{"compound": "Cd₃Se₂Te", "space_group": "P3m1", "method": "GGA-PBEsol", "unit cell dimension a [angstrom]": 4.401, "c-axis length [angstrom]": 21.59, "density [g/cm3]": 5.712, "average distance from each atom to its closest neighbor [angstrom]": 2.665}
{"compound": "FeCo₃B₂", "space_group": "Fmm2", "method": "GGA-PBE", "average volume per atom [Å³/atom]": 8.8}
{"compound": "RhCo", "space_group": "Pm-3m", "method": "PET-OMat-S (machine-learned potential)", "remark": "without LO-TO splitting", "top zone-centre optical mode [cm^-1]": 185}
{"compound": "Mg₂SnSiO₆", "space_group": "R3", "method": "r²SCAN", "unit cell dimension a [angstrom]": 5.028, "c-axis length [angstrom]": 13.63, "density [g/cm3]": 4.865, "average distance from each atom to its closest neighbor [angstrom]": 1.877}
{"compound": "TiOsP", "space_group": "P6̄2m", "method": "r²SCAN", "remark": "doubtful: the average over energy may be far from the value at the Fermi level itself, and can even change the other way", "density of electronic states g(E) within roughly 0.2 eV on either side of the Fermi level [states/eV per atom]": 0.660}
{"compound": "PrNi₄Bi₁₂", "space_group": "Im3̄", "method": "GGA-PBE", "unit cell dimension a [angstrom]": 9.738}
{"compound": "copper silver sulfide (AgCuS)", "space_group": "Cmcm", "system": "(100) in-plane biaxial strain of +0.75%", "experiment": "AgCuS (Cmcm): a = 4.06, b = 6.66, c = 7.99 Å (diffraction, on the paper's own axes); unstrained AgCuS (stromeyerite, Cmcm): density 6.26 g/cm³", "method": "GGA-PBEsol", "unit cell dimension a [angstrom]": 3.869, "b lattice parameter [angstrom]": 6.764, "c-axis length [angstrom]": 8.107, "density [g/cm3]": 6.370, "average distance from each atom to its closest neighbor [angstrom]": 2.298, "min. Ag–1NN distance [angstrom]": 2.416}
{"compound": "LiMnCu2F7", "space_group": "P-1", "method": "r²SCAN", "largest local magnetic moment (spin contribution) [μ_B]": 4.570}
{"compound": "cubic perovskite PbSnO3", "space_group": "Pm-3m", "system": "at 6 GPa", "experiment": "PbSnO3 (Fd-3m) at ambient pressure: band gap 2.8 eV (powder, UV-vis diffuse reflectance)", "method": "HSE06@PBE", "calculated smallest valence-to-conduction band gap at the same k-point [eV]": 4.141}
{"compound": "FeAgGa₂", "space_group": "Amm2", "method": "GGA-PBE", "average volume per atom [Å³/atom]": 15.5}
{"compound": "PtAu", "space_group": "P4/mmm", "system": "(110) in-plane biaxial strain of -0.5%", "method": "EAM (force field)", "minimum optical phonon frequency ω_min at the Γ point (imaginary modes negative) [cm^-1]": 102.0}
{"compound": "Li2MgNb2O7", "space_group": "I4/mmm", "method": "GGA-PBE", "density [g/cm3]": 3.943, "average distance from each atom to its closest neighbor [angstrom]": 2.029, "unit cell dimension a [angstrom]": 3.931, "c-axis length [angstrom]": 18.31, "mean Mg-site bond distance (CN = 12) [angstrom]": 2.691}
{"compound": "InGa2AlO6", "space_group": "R3", "system": "+1.2% biaxial strain in the (0001) plane", "method": "GGA-PBEsol", "strain energy E_s [meV atom⁻¹]": 3.687, "average of the two in-plane principal stresses (tension taken as positive) [GPa]": 5.073}
{"compound": "Sn₃ZnO₄", "space_group": "Cmmm", "method": "MACE-MPA-0 (machine-learned potential)", "average volume per atom [Å³/atom]": 15.1}
{"compound": "MoFe₂Al", "space_group": "I4/mmm", "system": "(001) in-plane biaxial strain of +1.5%", "method": "GGA-PBEsol", "unit cell dimension a [angstrom]": 4.200, "c-axis length [angstrom]": 5.629, "density [g/cm3]": 7.847, "average distance from each atom to its closest neighbor [angstrom]": 2.528, "min. Fe–1NN distance [angstrom]": 2.528, "longest Fe–neighbour distance in the first coordination sphere [angstrom]": 2.528}
{"compound": "α-gallium mononitride", "system": "(0001) in-plane biaxial strain of -0.5%", "experiment": "unstrained GaN (P63mc): volume 11.52 Å³/atom (diffraction)", "method": "PBEsol+D3(BJ)", "average volume per atom [Å³/atom]": 11.3}
{"compound": "anatase titanium(IV) oxide", "space_group": "I4₁/amd", "system": "(110) biaxial strain, ε_∥ = -3%, ε_⊥ = 0", "experiment": "unstrained TiO2 (anatase, I41/amd): highest zone-centre phonon 639 cm⁻¹ (powder, Raman)", "method": "GGA-PBEsol", "remark": "without LO-TO splitting", "top zone-centre optical mode [cm^-1]": 690}
{"compound": "TiZr₂O₆", "space_group": "Immm", "system": "under 6 GPa pressure", "method": "MACE-MPA-0 (machine-learned potential)", "minimum optical phonon frequency ω_min at the Γ point (imaginary modes negative) [cm^-1]": -115.5}
{"compound": "SiGe₃O₈", "space_group": "C2", "system": "(010) in-plane biaxial strain of -2.4%", "method": "GGA-PBEsol", "direction-averaged hole mass m_h (harmonic mean) [mₑ]": 2.507, "strain energy E_s [meV atom⁻¹]": 2.897, "average of the two in-plane principal stresses (tension taken as positive) [GPa]": -1.027}
{"compound": "InScZnO₄", "space_group": "R3m", "system": "(112̄0) biaxial strain, ε_∥ = +1.6%, ε_⊥ = 0", "method": "GGA-PBEsol", "electron effective mass m* [mₑ]": 0.25}
{"compound": "lanthanum yttriate (LaYO₃)", "space_group": "P3m1", "system": "(0001) biaxial strain, ε_∥ = +2.4%, ε_⊥ = 0", "method": "GW (G0W0@PBE)", "calculated band gap E_g [eV]": 5.77}
{"compound": "HfTi₃C₃N", "space_group": "R3m", "system": "(0001) in-plane biaxial strain of -0.5%", "method": "GGA-PBEsol", "unit cell dimension a [angstrom]": 3.075, "c-axis length [angstrom]": 30.11, "density [g/cm3]": 7.522, "average distance from each atom to its closest neighbor [angstrom]": 2.155, "min. Hf–1NN distance [angstrom]": 2.203, "longest Hf–neighbour distance in the first coordination sphere [angstrom]": 2.232}
{"compound": "K2CoPtF6", "space_group": "P4/mmm", "method": "WC", "largest local magnetic moment (spin contribution) [μ_B]": 2.530}
{"compound": "high quartz (silicon(IV) oxide)", "system": "(101̄0) biaxial strain, ε_∥ = +2%, ε_⊥ = 0", "experiment": "SiO2 (amorphous): electron mass 0.5 m_e (film, tunnelling effective mass, thermally grown thin oxide, Fowler-Nordheim tunnelling)", "method": "GGA-PBEsol", "electron effective mass m* [mₑ]": 0.51}